Calculated properties

Q: What does DFT-r2SCAN give for La5AuS8 (space group I-4)?
A: The volume is 24 Å³/atom.

Q: What does DFT-PBEsol give for Cr₈V₃Ti (space group P4̄m2, No. 115)?
A: The volume is 12 Å³/atom.

Q: What does DFT-PBEsol give for Cu8In3Sn (space group R3m)?
A: The volume is 15 Å³/atom.

Q: What does DFT-PBEsol give for Tl₂CsOCl (space group P4/mbm, No. 127)?
A: The volume is 29 Å³/atom.

Task: estimate the MS-B86bl result for Mo₄RuNb (space group Cmmm, No. 65).
Answer: volume 16 Å³/atom

Task: estimate the DFT-PBEsol result for LuAgTe₂ (space group R3̄m, No. 166).
Answer: volume 27 Å³/atom

Task: estimate the PET-OMat-S (machine-learned potential) result for InPtU (space group P6̄2m, No. 189) (remark: doubtful: it relaxed to a cell whose proportions differ from the given one's by over 8%).
Answer: volume 22 Å³/atom

Task: estimate the DFT-PBEsol result for Zr2S (space group P63/mmc) (at 7.5 GPa).
Answer: volume 19 Å³/atom

Task: estimate the MS-B86bl result for chalcopyrite SnZnN₂.
Answer: volume 14 Å³/atom

Task: estimate the r²SCAN+rVV10 result for C₂N₂S (space group Cmce, No. 64).
Answer: volume 19 Å³/atom
As measured, C2N2S (Pbca) has a volume of 18.88 Å³/atom (diffraction).

Q: What does MACE-MPA-0+D3(BJ) (machine-learned potential) give for Sc₄As₂Se₃ (space group C2/m, No. 12) (uniaxial [010] strain of +3%)?
A: The volume is 22 Å³/atom.

Q: What does MACE-MPA-0 (machine-learned potential) give for Ni₂PtPdTi₄Si₄ (space group Pm, No. 6)?
A: The volume is 16 Å³/atom.

Task: estimate the Stillinger-Weber (force field) result for ordered CdS₀.₂₅Se₀.₇₅ (space group Pmm2, No. 25).
Answer: volume 27 Å³/atom

Task: estimate the HSE06+D3 result for C₁₄H₁₄N₄O₄ (space group P1̄, No. 2) (under 0.5 GPa).
Answer: volume 9 Å³/atom
Experimentally, C14H14N4O4 (P-1) at ambient pressure has a volume of 9.93 Å³/atom (298 K, diffraction).

Task: estimate the r²SCAN+rVV10 result for WMo2S2Se2Te2 (space group P3m1) (P3m1 order with 8% unlike pairs).
Answer: volume 22 Å³/atom

Task: estimate the rev-vdW-DF2 result for MoW₃Se₆Te₂ (space group Pmm2, No. 25).
Answer: volume 22 Å³/atom